First-principles data

CrPt [No. 123]; GGA-PBEsol (remark: not the ground state); volume: 13.2 Å³ per atom
MgTaVO6 [No. 8]; mBEEF; volume: 11.8 Å³ per atom
ZrNbTa2Si2 [P4mm]; r²SCAN; volume: 17.4 Å³ per atom
MgYAgAu [No. 139]; OFR2; volume: 20.1 Å³ per atom
SrPdAg [No. 74]; HSE; volume: 22.3 Å³ per atom
KInBr3 [R3]; HSE; volume: 37.6 Å³ per atom
SrCaAuN [No. 63]; r²SCAN; volume: 21.7 Å³ per atom
PbO [P63mc]; rVV10; volume: 21.8 Å³ per atom; vs observed: PbO (P4/nmm): volume 19.84 Å³/atom (diffraction)
TiTa5NiPt [No. 25]; AM05; volume: 16.2 Å³ per atom
zinc titanium nitride [No. 33]; r2SCAN+rVV10; volume: 11.9 Å³ per atom
FeCoSi [Pnma]; MACE-MPA-0 (machine-learned potential); volume: 11.0 Å³ per atom
KInTe2 [I-42d]; r²SCAN; volume: 40.7 Å³ per atom; vs observed: KInTe2 (I4/mcm): volume 33.78 Å³/atom (296 K, diffraction)
Ni3Cu7 [No. 12]; MACE-MPA-0 (machine-learned potential); volume: 11.6 Å³ per atom
TeSe2O6 [No. 14]; MACE-MPA-0 (machine-learned potential); volume: 17.3 Å³ per atom
Au4In2SnSb [I4/mmm]; r²SCAN; volume: 23.0 Å³ per atom
BaCu4P2 [No. 12]; PET-OMat-S (machine-learned potential); volume: 17.6 Å³ per atom
Y3BiO4Se2 [No. 38]; SG4; volume: 17.3 Å³ per atom
TiVC [No. 119]; r²SCAN; volume: 12.2 Å³ per atom
Mg2SeTe [I-42d]; r²SCAN; volume: 29.7 Å³ per atom
Co3Ni5 [No. 65]; PET-OMat-S (machine-learned potential); volume: 10.8 Å³ per atom
Mg2CdY3Au2Ag [No. 38]; HSEsol+SOC; volume: 22.1 Å³ per atom
Hf4Zn2In5 [P2/m]; GGA-PBEsol; volume: 19.9 Å³ per atom
AgSnSiP3 [No. 1]; PET-OMAD-S (machine-learned potential); volume: 21.5 Å³ per atom
V5Ge [No. 65]; r²SCAN; volume: 13.3 Å³ per atom
Cs2RuF2I4 [No. 139]; HSE; volume: 41.4 Å³ per atom
NaGe6 [No. 63]; HSE03; volume: 22.5 Å³ per atom
Ni4Au3In2 [C2/m]; r²SCAN; volume: 14.8 Å³ per atom
Mo2Ir3Pt3 [No. 6]; LDA; volume: 14.3 Å³ per atom
CmO [No. 225]; PBEsol+U (remark: not the ground state); volume: 15.2 Å³ per atom
Pb8Se3Te2S3 [No. 10]; GGA-PBEsol; volume: 28.8 Å³ per atom
ZrMnGe2 [No. 129]; r²SCAN; volume: 16.8 Å³ per atom
Sr2CdPAs [Cmc21]; r²SCAN; volume: 28.1 Å³ per atom